Computed values

In the lab, unstrained CdMnTe2 (alloy, F-43m) shows a band gap of 2.2 eV (293 K, optical absorption edge). When CdMnTe2 [Cm] (-0.75% biaxial strain in the (001) plane) is calculated with PBEsol0 (remark: doubtful: the step to a band edge, which was taken from another method's bands, may not hold here), the calculated band gap is 2.83 eV.

When rhombohedral ordered PbS0.75Se0.25 [R-3m] (biaxial ε_∥ = -1.5%, (0001) plane) is calculated with hybrid DFT (HSE06), the calculated band gap is 0.40 eV.

When a sheet of In2Ga2SSe3 (+1.5% biaxial strain in its plane) is calculated with HSE06@PBE, the calculated band gap is 2.29 eV.

When monoclinic LiNaSe4Y2 [Cm] (in the unit cell of NaLiY2S4) is calculated with mBJ, the calculated band gap is 1.62 eV.

When orthorhombic In3Sb [Pmm2] is calculated with AM05, the calculated band gap is 0.00 eV.

When orthorhombic AgMgP [Pnma] is calculated with DFT (PBEsol), the calculated band gap is 0.00 eV.

When cubic AgF3Mn [Pm-3m] is calculated with DFT (PBEsol) (remark: not the ground state), the calculated band gap is 0.00 eV.

When Ge5C [P3m1] is calculated with DFT (PBEsol), the calculated band gap is 0.00 eV.